First-principles data

With HSE06 hybrid DFT, we obtain for GeSb2Te4 in R3m a calculated minimum direct energy gap of 0.43 eV and a calculated SOC-corrected band gap of 0.00 eV.
When LiMgVO4 (Cmcm) is measured, the volume is 10.80 Å³/atom (293 K, diffraction). Calculations on LiMgVO4 in Cmcm with r2SCAN+rVV10 yield a mean atomic volume of 10.6 Å³ per atom.
Calculations on TaNiSb2 in Pnma with r2SCAN meta-GGA yield a magnetization M of 0.00 μB per atom.
With HSE06 hybrid DFT, we obtain for orthorhombic As2 Ba4 Se1 in Pnma a calculated minimum direct energy gap of 1.60 eV and a calculated SOC-corrected band gap of 1.59 eV.
Calculations on a dilute solid solution of copper in tetragonal Nb1 W4 in I4/m with r2SCAN meta-GGA yield an E$_{sol}$(Cu) of 1.87 eV, a solution energy of Cu at the solubility limit of 1.87 eV, a volume change per Cu solute atom of -2.5 Å^3 and a change in heat of solution ΔH$_{sol}$ on going from the elemental reference to saturation of 0.00 eV.
Calculations on Sc18Hf4Zn41 in P1 with r2SCAN meta-GGA yield a modulus of rigidity of 58 GPa and a modulus of elasticity of 143 GPa.
Calculations on tetragonal Cr1 O6 Te1 V1 in P4$_{2}$nm with r2SCAN+U yield a magnetization M of 0.00 μB per atom.
Calculations on cubic As1 La4 P3 in Pm-3m with r2SCAN+rVV10 yield an enthalpy of formation of -1.82 eV per atom.
With r2SCAN meta-GGA, we obtain for tetragonal Sb1 Th1 Zr1 in P4/nmm a decomposition energy ΔE$_{d}$ (compound minus competing phases) of -43 meV atom⁻¹ and an electronic density of states at the Fermi level N(E$_{F}$) of 0.59 per eV per atom.
Calculations on Ti2V2Mo6ZnGe3C8 in Cm with r2SCAN meta-GGA yield a theoretical density of 7.42 g/cc, a decomposition energy ΔE$_{d}$ (compound minus competing phases) of 74 meV atom⁻¹, an atomization energy per atom of 6.09 eV per atom and an electronic density of states at the Fermi level N(E$_{F}$) of 0.29 per eV per atom.
Calculations on Pt8Sb in P-3m1 with r2SCAN meta-GGA yield a mean atomic volume of 15.8 Å³ per atom.
With r2SCAN meta-GGA, we obtain for orthorhombic Ag9 Au17 Ca1 in Imm2 a magnetization M of 0.00 μB per atom.